First-principles data

According to DFT (r2SCAN), tetragonal Y3Ru2Hg (space group P4/mmm, No. 123) has a net moment of 0.00 μB per atom.

According to r²SCAN+U+rVV10, columbite-type NiV2O6 (space group Pbcn) has a bulk modulus of 177 GPa.

At the DFT (r2SCAN) level, trigonal Zr6N(0001) (space group P-3m1, No. 164) shows an adsorption energy of whole H2O in r2SCAN of -0.86 eV.

At the BEEF-vdW, on RPBE's structures level, the (100) surface of ZrMoN (space group P4/nmm) (slab: large) shows an adsorption energy of O by BEEF-vdW of -2.38 eV.

According to r²SCAN+rVV10, tetragonal ordered Mg0.5Zn0.5Se (space group P-4m2, No. 115) has a shear modulus of 22 GPa and a Young's modulus of 58 GPa.

At the DFT (r2SCAN) level, orthorhombic Pd4Si(131) (space group Cmmm, No. 65) shows a work function of 4.97 eV.

According to DFT (r2SCAN), CsCl-type LiPd (space group Pm-3m) has a net moment of 0.00 μB per atom.

At the DFT (r2SCAN) level, rhombohedral Ca3UO6 (tricalcium uranate) (space group R-3, No. 148) shows a shear modulus of 43 GPa and a Young's modulus of 114 GPa.

According to the study of adsorption in HSE06 (starting from r²SCAN's structures), the (110) surface of ZnSnAsP (space group I212121) (slab: large) has an adsorption energy of CO by HSE06 of -0.81 eV.

According to r²SCAN+rVV10, ilmenite-type magnesium titanate(0001) has a surface energy of 1.40 J/m².

According to the study of a defect in DD-RSH-CAM (in r²SCAN+rVV10's lattice), the V_Mg defect in rhombohedral MgAl2Se4 (space group R-3m, No. 166) has a defect's donor level by DD-RSH-CAM, below the conduction-band bottom of 1.81 eV, a defect's acceptor level by DD-RSH-CAM, above the valence-band top of 0.93 eV and a defect's deepest level by DD-RSH-CAM, from the nearer band edge of 1.33 eV.

At the r²SCAN+rVV10 level, Ge4Se9 (space group Pca21) shows a bulk modulus of 14 GPa.

According to optB88-vdW, tetragonal ordered Ta2Se0.5S0.5 (space group P4mm, No. 99) has a density of 12.56 g/cm³, an energy above competing phases of 30 meV/atom and a states at Fermi level of 0.61 per eV per atom.

According to DFT (PBEsol), orthorhombic Sc4Sb3Se (space group Cmmm, No. 65) has an energy of formation of -1.16 eV per atom.

According to r²SCAN+rVV10, monoclinic Co2PdNb4Te12(40-3) (space group C2/m, No. 12) (without spin polarization) has a surface energy of 0.29 J/m².

Measurements on Bi (R-3m) find a work function of 4.4 eV (average over several experimental determinations). At the DFT (r2SCAN) level, α-bismuth(01-12) shows a work function of 4.07 eV.

At the DFT (r2SCAN) level, the (111) surface of Mn2AgZn9 (space group P4/mmm) shows a surface energy of 1.16 J/m².

According to DFT (r2SCAN), cubic Zr3Ni3Sb4 (space group I-43d, No. 220) (remark: no self-trapped carrier was found) has an electron self-trapping energy of 0.00 eV and a self-trapping energy of an electron on a metal or metalloid of 0.00 eV.

According to DFT (r2SCAN), monoclinic Hf3ZrO (space group C2/m, No. 12) has a shear modulus of 77 GPa and a Young's modulus of 196 GPa.

At the DFT (r2SCAN) level, orthorhombic BaHfF6 (barium hexafluorohafnate) (space group Cmme, No. 67) shows an electronic permittivity by r2SCAN of 2.41.

At the r²SCAN+rVV10 level, monoclinic BaAu2Sb2(100) (space group P21/m, No. 11) shows a work function of 4.03 eV.

According to r²SCAN+U, orthorhombic Nd3FeO6(221) (space group Cmc21, No. 36) (remark: may be polar) has a surface energy of 1.08 J/m².

Experiment gives TiO2 (P42/mnm) a formation enthalpy of -944 kJ/mol (rutile, 298 K). At the DFT (r2SCAN) level, rutile (titanium dioxide) shows an energy of formation of -3.33 eV per atom.

According to r²SCAN+rVV10, rhombohedral K2Si(01-18) (space group R-3m, No. 166) has a surface energy of 0.28 J/m².

According to rev-vdW-DF2, Ta3TeI3Br4 (space group P3m1) has a density of 7.08 g/cm³ and an energy above competing phases of 12 meV/atom.

At the DFT (r2SCAN) level, orthorhombic Mg2AsN3 (space group Cmc21, No. 36) shows a shear modulus of 77 GPa and a Young's modulus of 196 GPa.

At the r²SCAN+rVV10 level, Ag16Sn7WTe8S16 (space group Fmm2) shows a calculated band gap of 0.33 eV.

In the lab, SnO (P4/nmm) shows a band gap of 0.7 eV. According to GW (G₀W₀@r²SCAN), SnO (space group Pmn21) (start: r²SCAN) has a calculated band gap of 2.47 eV.

At the DFT (PBEsol) level, hexagonal ZrNbNi6 (space group P-6m2, No. 187) shows a bulk modulus of 215 GPa.

At the hybrid DFT (HSE06) level, hexagonal MgTa2N3 (space group P63/mcm, No. 193) shows a calculated least direct gap of 0.16 eV and a calculated band gap with spin-orbit coupling of 0.00 eV.

At the RPBE level, full-Heusler Co2MnGe(331) shows a surface energy of 1.90 J/m².

At the DFT (r2SCAN) level, the (310) surface of Zr2Co2Zn (space group P4/mbm) shows a surface energy of 1.77 J/m².